Crystal	Space group	System	Functional	Theoretical band gap [eV]	experiment
C	Fd-3m	-1% biaxial strain in the (001) plane	HSE06@PBE	5.16	unstrained C (diamond, Fd-3m): band gap 5.3 eV (298 K)
K5NaS3	P-62m	on the lattice of K5NaSe3	HSE03	1.85	-
LaYCr2O6	R3	-	PBE0	5.19	-
SnOS	P213	+3% uniaxial strain along [110], other dimensions held	B3LYP	0.82	-
CrPtTe$_{4}$	P2/m, no. 10	under an applied pressure of 4 GPa	PBE	0.00	-
Ga$_{3}$PO$_{7}$	R3m, no. 160	+2% isotropic strain within the (0001) plane	HSE06@PBE	4.59	-
Sc3In2N5	Immm	at 20 GPa	PBEsol	0.86	-
HfO$_{2}$	Pa$\bar{3}$, no. 205	under an applied pressure of 3 GPa	LAK	4.61	HfO2 (monoclinic, P21/c) at ambient pressure: band gap 6.0 eV (approximate)
KBiO$_{2}$	R$\bar{3}$m, no. 166	-	PBEsol	0.86	-
InGaSeS	P3m1, no. 156	under an applied pressure of 4 GPa	HSE06	1.57	-
YInN2	C2/m	-	PBE	0.42	-
In$_{3}$GaSe$_{4}$	P3m1, no. 156	-	GW (G0W0@PBEsol)	0.94	-
Zn$_{4}$S$_{3}$Se	P3m1, no. 156	+2% axial strain along [11$\bar{2}$0] at fixed cross-section	PBEsol	1.45	-
cubic SrF2	Fm-3m	-2.25% biaxial strain in the (001) plane, other dimensions held	PBEsol	7.04	-
rock-salt SrO	Fm-3m	at 8 GPa	GW (G0W0@PBE)	4.90	SrO (Fm-3m) at ambient pressure: band gap 5.8 eV
CdSeMoO$_{6}$	-	2D sheet, strained +3% along both in-plane axes	r2SCAN	3.58	-
rock-salt CsCl	-	uniaxial strain ∥ [111]: -0.5%	PW91	5.07	unstrained CsCl (Pm-3m): band gap 8.3 eV
MgSc$_{2}$Se$_{4}$	Fd$\bar{3}$m, no. 227	lattice fixed to that of MgSc$_{2}$S$_{4}$	r2SCAN	1.27	unstrained MgSc2Se4 (Fd-3m): band gap 2.3 eV (powder, optical absorption)
Li2ScYS4	C2/m	on the lattice of Li2ScBiS4	HSE06	2.75	-
PbSnTe$_{2}$	P4/mmm, no. 123	+1.5% axial strain along [100] at fixed cross-section	PBEsol	0.00	-
rock-salt NaF	Fm-3m	-	r2SCAN	7.41	band gap 12.0 eV (rock-salt, approximate)
Sc2Zn3Sb4	P-43m	at 1 GPa	LDA	0.49	-
YSc$_{4}$N$_{5}$	C2/m, no. 12	+2% biaxial (001) strain at constant perpendicular cell length	PBE0	1.64	-
KHF$_{2}$	I4/mcm, no. 140	+2.4% isotropic strain within the (110) plane	GW (G0W0@PBE)	11.33	-
LiRh2As	Fm-3m	at 12 GPa	PBEsol	0.00	-
Ga$_{2}$Al$_{2}$P$_{3}$As	Cm, no. 8	uniaxial strain ∥ [001]: +1.5%	PBE	1.09	-
Ge$_{4}$SSe$_{2}$Te	Pm, no. 6	67% unlike-species pairs, Pm ordering	PBE0@PBE	1.68	-
CuPt-ordered InAlP2	R3m	-	GW (G0W0@LDA)	2.04	In0.5Al0.5P (zincblende random alloy, F-43m): smallest direct gap 2.6 eV (film, low-temperature optical absorption)
BaCdFeH6	F-43m	-	HSE06	2.86	-
AgCo$_{2}$Al$_{6}$	P4/mmm, no. 123	under an applied pressure of 4 GPa	r2SCAN	0.00	-
Ag$_{4}$PdAuSn$_{2}$	Pm, no. 6	-	PW91	0.00	-
BiSbGa$_{2}$Te$_{6}$	-	2D sheet, strained +1.5% along both in-plane axes	LDA	0.36	-